Computed values

crystal, symmetry, system, theory, remark, result, expt.
NiGaP, #216, -, r2SCAN-L, -, E_form -0.27 eV atom⁻¹, -
Hf4ZnSnN2, P-6m2, -, r2SCAN, -, electronic density of states near the Fermi level (within about 0.2 eV) 0.306 states/eV per atom, -
LaSc3N4, P-43m, -, PBEsol, -, E_form -1.56 eV atom⁻¹, -
CsC2N2Br, #166, -, PET-MAD-S 1.6 (machine-learned potential), -, cell volume per atom 32.1 Å³/atom, -
Ca2AuBi, Fm-3m, -1.5% biaxial strain in the (001) plane, PBEsol, without LO-TO splitting, highest Γ-point phonon frequency 183 1/cm, -
BaCdLa2O5, Immm, -, r2SCAN+D3(BJ)-ATM, -, E_form -2.91 eV atom⁻¹, -
CoNi3Cu2Sn2, Fmmm, -, r2SCAN, without LO-TO splitting, highest Γ-point phonon frequency 267 1/cm, -
β-V2O5, P21/m, -2.4% biaxial strain in the (001) plane, LDA, -, cell volume per atom 10.6 Å³/atom, unstrained V2O5 (Pmmn): volume 12.91 Å³/atom (diffraction)